Simulation summary

When MoCsO3F [P4bm, no. 100] is calculated with hybrid DFT (HSE06), the calculated minimum direct energy gap is 2.87 eV. We ran hybrid DFT (HSE06) on Be2Al6O11 [P-1] and found that its calculated minimum direct energy gap is 7.95 eV. When BaSb2O6 [P-31m, no. 162] is calculated with hybrid DFT (HSE06), the calculated minimum direct energy gap is 4.99 eV. When orthorhombic-I HfO2 is calculated with hybrid DFT (HSE06), the calculated minimum direct energy gap is 6.13 eV. In the lab, HfO2 (monoclinic, P21/c) shows a smallest direct gap of 5.61 eV (powder, 300 K, diffuse reflectance). When Pt3Cs2Se4 [Fmmm, no. 69] is calculated with HSEsol, the calculated minimum direct energy gap is 2.37 eV, the ρ_calc is 7.46 g/cm^3 and the energy relative to competing phases is -37 meV per atom. When ScRh3O6 [P21/c] is calculated with DFT (r2SCAN), the calculated minimum direct energy gap is 0.95 eV. When Ni2Ga2O5 [P2221] is calculated with r2SCAN+U, the calculated minimum direct energy gap is 2.79 eV. When NiZrF7 [Cc] is calculated with r2SCAN+U+rVV10, the calculated minimum direct energy gap is 0.84 eV. We ran hybrid DFT (HSE06) on ordered In0.5Al0.5Se [C2/c, no. 15] and found that its calculated minimum direct energy gap is 0.98 eV and its calculated Eg (with SOC) is 0.56 eV. When Mg3O2S [C2/m, no. 12] is calculated with r2SCAN+rVV10, the calculated minimum direct energy gap is 3.59 eV. We ran hybrid DFT (HSE06) on ordered GaAs0.6P0.4 [Imm2, no. 44] and found that its calculated minimum direct energy gap is 1.78 eV, its ρ_calc is 4.82 g/cm^3 and its energy relative to competing phases is 5 meV per atom. Experimentally, GaAs0.6P0.4 (alloy, F-43m) has a band gap of 1.91 eV (300 K). When GaCu2La3O9 [P-3c1, no. 165] is calculated with r2SCAN+U, the calculated minimum direct energy gap is 0.99 eV. We ran HSE06+D3 on Cd3Se2S [Cc, no. 9] and found that its calculated minimum direct energy gap is 1.75 eV, its calculated Eg (with SOC) is 1.65 eV, its ρ_calc is 5.49 g/cm^3 and its energy relative to competing phases is 3 meV per atom. We ran r2SCAN+rVV10 on InGeO [P42/mcm, no. 132] and found that its calculated minimum direct energy gap is 1.87 eV. We ran hybrid DFT (HSE06) on FeNiCs2O4 [P2221, no. 17] and found that its calculated minimum direct energy gap is 3.26 eV, its calculated Eg (with SOC) is 3.22 eV, its ρ_calc is 5.09 g/cm^3 and its energy relative to competing phases is 47 meV per atom. When MnPO4 [C2/c, no. 15] is calculated with r2SCAN+U, the calculated minimum direct energy gap is 1.40 eV. We ran hybrid DFT (HSE06) on Mg2FeScMo2O8 [Pmma] and found that its calculated minimum direct energy gap is 1.70 eV and its ρ_calc is 4.95 g/cm^3. We ran r2SCAN+U+rVV10 on Fe2OAs4F25 [Pmc21, no. 26] and found that its calculated minimum direct energy gap is 1.06 eV. We ran HSE06+D3 on Ni2O3H2 [R-3m, no. 166] and found that its calculated minimum direct energy gap is 4.89 eV, its ρ_calc is 5.07 g/cm^3 and its energy relative to competing phases is 27 meV per atom. We ran DFT (r2SCAN) on BaFe2GeSe6 [P4/mbm] and found that its calculated minimum direct energy gap is 0.85 eV. When Nb2MoO7 [P21/c] is calculated with HSE06+D3, the calculated minimum direct energy gap is 0.69 eV and the ρ_calc is 5.74 g/cm^3. When NbRh2NaO6 [R3, no. 146] is calculated with DFT (r2SCAN), the calculated minimum direct energy gap is 0.09 eV. When MoKAsS [R3m, no. 160] is calculated with hybrid DFT (HSE06), the calculated minimum direct energy gap is 1.51 eV. When Cu2ZrO5 [Cc] is calculated with DFT (r2SCAN), the calculated minimum direct energy gap is 0.74 eV. We ran HSEsol on LiGaSiSe4 [I222] and found that its calculated minimum direct energy gap is 2.84 eV, its calculated Eg (with SOC) is 2.68 eV, its ρ_calc is 4.07 g/cm^3 and its energy relative to competing phases is 66 meV per atom. When Bi3GdO6 [P-42m, no. 111] is calculated with r2SCAN+rVV10, the calculated minimum direct energy gap is 2.83 eV. When MgDy2S4 [C2/m, no. 12] is calculated with hybrid DFT (HSE06) (remark: 4f levels left out), the calculated minimum direct energy gap is 1.99 eV. We ran DFT (r2SCAN) on HgF2 [Cmce, no. 64] and found that its calculated minimum direct energy gap is 1.40 eV. We ran r2SCANh on ZrAgNS [Pmn21, no. 31] and found that its calculated minimum direct energy gap is 2.36 eV, its calculated Eg (with SOC) is 2.36 eV, its ρ_calc is 5.82 g/cm^3 and its energy relative to competing phases is 43 meV per atom. We ran DFT (r2SCAN) on WTiO5 [P-1, no. 2] and found that its calculated minimum direct energy gap is 3.00 eV. When (ClO2F)(ClOF3) [Pnma] is calculated with hybrid DFT (HSE06), the calculated minimum direct energy gap is 5.09 eV. We ran r2SCANh on ReLiO4 [P63mc, no. 186] and found that its calculated minimum direct energy gap is 5.83 eV, its ρ_calc is 2.86 g/cm^3 and its energy relative to competing phases is 17 meV per atom. Experiment gives ReLiO4 (P-1) a density of 4.81 g/cm³.